Computed values

Within WC+SOC, θ-TaN (P-6m2) (+1.2% biaxial strain in the (0001) plane) is found to have a total DOS at the Fermi energy of 0.023 states/eV per atom. VCo2 (P-3m1) (at the lattice parameters of VCr2) was studied in revTPSS, where its total DOS at the Fermi energy equals 1.554 states/eV per atom, its average Fermi velocity equals 2.013 10⁵ m/s, its spin polarisation in the vicinity of the Fermi level equals -35.34 % and its maximum local spin moment equals 1.284 μB. Within DFT-PBE, CuFe7C2 (P4/mmm) (-0.5% isotropic strain within the (001) plane) is found to have a total DOS at the Fermi energy of 0.516 states/eV per atom, a spin polarisation in the vicinity of the Fermi level of -27.54 % and a maximum local spin moment of 2.911 μB. Within DFT-PBEsol, MnCoNi6 (P4/mmm) (remark: doubtful) is found to have a total DOS at the Fermi energy of 1.102 states/eV per atom. Within DFT-PBE, Ti3Ni3SiGe2 (P-62m) is found to have a total DOS at the Fermi energy of 0.650 states/eV per atom. Within DFT-PBE, α-elemental tin (Fd-3m) is found to have a total DOS at the Fermi energy of 0.080 states/eV per atom. BaSnO2S (P4/mmm) (at 10 GPa) was studied in DFT-PBE, where its total DOS at the Fermi energy equals 0.075 states/eV per atom. Within DFT (r2SCAN), SnGe (F-43m) (at 1.5 GPa) is found to have a total DOS at the Fermi energy of 0.004 states/eV per atom. VMoSe3S (P3m1) (at 1 GPa) was studied in PBE+D3(BJ), where its total DOS at the Fermi energy equals 0.244 states/eV per atom, its spin polarisation in the vicinity of the Fermi level equals -27.72 % and its maximum local spin moment equals 0.733 μB. bcc columbium was studied in DFT (r2SCAN), where its total DOS at the Fermi energy equals 1.437 states/eV per atom and its average Fermi velocity equals 6.064 10⁵ m/s. Within rVV10, PbRu2SnO6 (P4/mmm) (remark: doubtful) is found to have a total DOS at the Fermi energy of 0.419 states/eV per atom and a maximum local spin moment of 1.196 μB. TaGeSi (I4mm) was studied in DFT-PBE, where its total DOS at the Fermi energy equals 0.281 states/eV per atom and its average Fermi velocity equals 7.797 10⁵ m/s. WVS2Te2 (P3m1) was studied in r2SCAN+rVV10, where its total DOS at the Fermi energy equals 0.187 states/eV per atom, its spin polarisation in the vicinity of the Fermi level equals -50.27 % and its maximum local spin moment equals 0.831 μB. Al2PSb (R-3m) was studied in LDA (VWN)+SOC, where its total DOS at the Fermi energy equals 0.378 states/eV per atom. Within DFT-PBEsol, a freestanding sheet of TiPS3 (remark: doubtful) is found to have a total DOS at the Fermi energy of 0.603 states/eV per atom, a spin polarisation in the vicinity of the Fermi level of 42.85 % and a maximum local spin moment of 0.416 μB. Within DFT-PBEsol, TaMoSe3S (P3m1) is found to have a total DOS at the Fermi energy of 0.525 states/eV per atom. MoReTe4 (P-6m2) was studied in r2SCAN+rVV10, where its total DOS at the Fermi energy equals 0.363 states/eV per atom, its spin polarisation in the vicinity of the Fermi level equals 81.29 % and its maximum local spin moment equals 1.025 μB. TaCo2 (Fd-3m) was studied in DFT-PBEsol (remark: doubtful), where its total DOS at the Fermi energy equals 1.401 states/eV per atom. Within PBEsol+D3(BJ), ZnSiPSb (R3m) (at the lattice parameters of ZnSiPBi) is found to have a total DOS at the Fermi energy of 0.520 states/eV per atom and an average Fermi velocity of 4.488 10⁵ m/s. Ru3Rh2Al5 (P4/mmm) was studied in DFT (r2SCAN) (remark: doubtful: the k-mesh, or the interpolation on it, may be too coarse), where its total DOS at the Fermi energy equals 0.531 states/eV per atom. Within DFT (LDA), 1T-niobium(IV) telluride (P-3m1) is found to have a total DOS at the Fermi energy of 0.639 states/eV per atom and an average Fermi velocity of 4.697 10⁵ m/s. La2CoTiO6 (Fm-3m) was studied in DFT (r2SCAN), where its total DOS at the Fermi energy equals 0.485 states/eV per atom, its spin polarisation in the vicinity of the Fermi level equals -100 % and its maximum local spin moment equals 2.537 μB. Experimentally, La2CoTiO6 (P21/c) has an ordered moment of 2.88 μB (for Co, 1.5 K, neutron powder diffraction). Within DFT (r2SCAN), InAlSn4O2 (P-6m2) is found to have a total DOS at the Fermi energy of 0.343 states/eV per atom. titanium(IV) carbide (TiC) (Fm-3m) (at the lattice parameters of VC) was studied in DFT (LDA), where its total DOS at the Fermi energy equals 0.132 states/eV per atom. Within DFT-PBEsol, rock-salt titanium(III) nitride is found to have a total DOS at the Fermi energy of 0.407 states/eV per atom and an average Fermi velocity of 7.346 10⁵ m/s. Mn2Fe3 (C2/m) was studied in DFT (r2SCAN), where its total DOS at the Fermi energy equals 0.904 states/eV per atom, its spin polarisation in the vicinity of the Fermi level equals 52.02 % and its maximum local spin moment equals 2.433 μB. Within DFT (LDA), CoSb6Te2 (P-62m) (remark: doubtful) is found to have a total DOS at the Fermi energy of 0.638 states/eV per atom. PdPtGe2 (P4mm) (P4mm starting geometry) was studied in DFT (r2SCAN), where its total DOS at the Fermi energy equals 0.150 states/eV per atom. Within rev-vdW-DF2, CoSBr (Pmmn) (at the lattice parameters of RhSBr) is found to have a total DOS at the Fermi energy of 0.346 states/eV per atom. CdCuSn2O6 (R3) was studied in DFT-PBE, where its total DOS at the Fermi energy equals 0.363 states/eV per atom, its spin polarisation in the vicinity of the Fermi level equals -100 % and its maximum local spin moment equals 0.623 μB. manganese monotelluride (MnTe) (P63/mmc) was studied in DFT (LDA) (remark: doubtful), where its total DOS at the Fermi energy equals 0.999 states/eV per atom. NbMoS4 (P-6m2) was studied in WC, where its total DOS at the Fermi energy equals 0.430 states/eV per atom.